DFT results

[vdW-DF-C09] HfVS4 (space group P-6m2), spins alternating (0001) planes: N(E) within ~0.4 eV of EF = 0.405 states/eV per atom, largest atomic spin magnetic moment = 0.645 μ_B
[PBE] palladium nickel silicide (PdNiSi2) (space group Pmm2, no. 25), uniaxially strained by -2.25% along [001]: N(E) within ~0.4 eV of EF = 0.270 states/eV per atom
[PBE] NaLaVO4 (space group I4mm), spins ferromagnetic (remark: doubtful): N(E) within ~0.4 eV of EF = 0.372 states/eV per atom, electron spin polarization in an energy window around EF = 77.61 %
[PBE] CeNO4 (space group Cmcm), -1.5% uniaxial strain along [100] (remark: doubtful): N(E) within ~0.4 eV of EF = 0.761 states/eV per atom, electron spin polarization in an energy window around EF = 83.24 %
[rev-vdW-DF2] niobium vanadium nitride (NbVN2) (space group Cm, no. 8): N(E) within ~0.4 eV of EF = 0.178 states/eV per atom
[PBEsol] α-Fe2O3, without spin polarization: N(E) within ~0.4 eV of EF = 1.247 states/eV per atom, E − EFM (reference started ferromagnetic) = 127.3 meV per Fe atom
[PBEsol] BaHfNi4Al6 intermetallic (space group P6/mmm, no. 191), biaxial ε∥ = +2.4%, (0001) plane: N(E) within ~0.4 eV of EF = 0.638 states/eV per atom, E_strain = 9.872 meV atom⁻¹, mean biaxial stress (tension positive) = 3.596 GPa
[PBEsol] WRe3B8 (space group Imm2): N(E) within ~0.4 eV of EF = 0.259 states/eV per atom
[PBEsol] GeSiCSn (space group P3m1), at 12 GPa (remark: doubtful: the average over energy may be far from the value at the Fermi level itself, and can even change the other way): N(E) within ~0.4 eV of EF = 0.197 states/eV per atom
[LDA] zirconium tin sulfide (ZrSnS4) (space group C2/m, no. 12): N(E) within ~0.4 eV of EF = 0.164 states/eV per atom
[PBE] titanium selenide (TiSe) (space group Pnma, no. 62): N(E) within ~0.4 eV of EF = 0.617 states/eV per atom
[PBEsol] TaWTi6C8 (space group P2/m), -2.25% uniaxial strain along [010], other dimensions held: N(E) within ~0.4 eV of EF = 0.258 states/eV per atom, E_strain = 9.572 meV atom⁻¹, uniaxial stress (tension positive) = -13.79 GPa
[PBEsol] iron germanide (FeGe2) (space group Fmmm, no. 69), shear strain of +1.5% between the [100] and [001] directions: N(E) within ~0.4 eV of EF = 0.465 states/eV per atom, largest atomic spin magnetic moment = 1.284 μ_B, shear stress = 1.087 GPa; vs measured: unstrained FeGe2 (I4/mcm): ordered moment = 1.2 μB (for Fe)
[PBE] Nb3CN2 (space group Pmmn, no. 59), -3% biaxial strain in (001), no Poisson relaxation: N(E) within ~0.4 eV of EF = 0.426 states/eV per atom, E_strain = 47.80 meV atom⁻¹, mean biaxial stress (tension positive) = -24.89 GPa
[PBE] aluminum zirconium carbide (Al4ZrC4) (space group P-3m1, no. 164): N(E) within ~0.4 eV of EF = 0.120 states/eV per atom
[PBE] barium lanthanum iron oxide (Ba2LaFe3O9) (space group P-3m1, no. 164), at a pressure of 2.5 GPa: N(E) within ~0.4 eV of EF = 0.292 states/eV per atom, electron spin polarization in an energy window around EF = -41.71 %, largest atomic spin magnetic moment = 2.853 μ_B
[r2SCAN] InS (space group Fm-3m): N(E) within ~0.4 eV of EF = 0.416 states/eV per atom
[rSCAN] Ti2Nb3VN6 (space group P3m1), +3% biaxial strain in the (0001) plane: N(E) within ~0.4 eV of EF = 0.540 states/eV per atom
[PBE] Au8In3Bi intermetallic (space group P-6m2, no. 187) (remark: doubtful): N(E) within ~0.4 eV of EF = 0.344 states/eV per atom
[PBE] L10 PdFe, opposite spins on successive (100) layers: N(E) within ~0.4 eV of EF = 1.040 states/eV per atom, largest atomic spin magnetic moment = 2.923 μ_B; vs measured: PdFe (P4/mmm): ordered moment = 3.01 μB (for Fe, extrapolated from room temperature to 0 K, by neutron diffraction)
[revTPSS] GeSi5C5Sn (space group P3m1, no. 156), biaxial ε∥ = +0.5%, (0001) plane: N(E) within ~0.4 eV of EF = 0.115 states/eV per atom
[LDA] NbMo3S6Se2 (space group P3m1, no. 156): N(E) within ~0.4 eV of EF = 0.193 states/eV per atom
[PBEsol] Au9HgSn2 (space group C2), +3% biaxial strain in the (001) plane: N(E) within ~0.4 eV of EF = 0.302 states/eV per atom
[LDA] tantalum tungsten molybdenum silicide (TaWMo2Si8) (space group Cmm2, no. 35), at a pressure of 6 GPa: N(E) within ~0.4 eV of EF = 0.233 states/eV per atom
[LDA] TaMo intermetallic (space group I4_1/amd, no. 141): N(E) within ~0.4 eV of EF = 0.818 states/eV per atom
[LDA] Si6CGe5 (space group P3m1, no. 156): N(E) within ~0.4 eV of EF = 0.077 states/eV per atom
[PBEsol] Ti6Ni7Ga16 (space group Fm-3m), at 3 GPa: N(E) within ~0.4 eV of EF = 0.431 states/eV per atom
[PBE] AgAuCu2In8 intermetallic (space group P422, no. 89): N(E) within ~0.4 eV of EF = 0.340 states/eV per atom
[PBEsol] W3Mo5N8 (space group Cm): N(E) within ~0.4 eV of EF = 0.391 states/eV per atom
[PBE] niobium carbide (Nb8C5) (space group R-3m, no. 166): N(E) within ~0.4 eV of EF = 0.489 states/eV per atom
[r2SCAN] SbB7N8 (space group P-6m2, no. 187): N(E) within ~0.4 eV of EF = 0.109 states/eV per atom
[RPBE] WVO4 (space group Pnc2): N(E) within ~0.4 eV of EF = 0.485 states/eV per atom, electron spin polarization in an energy window around EF = 54.54 %, largest atomic spin magnetic moment = 2.050 μ_B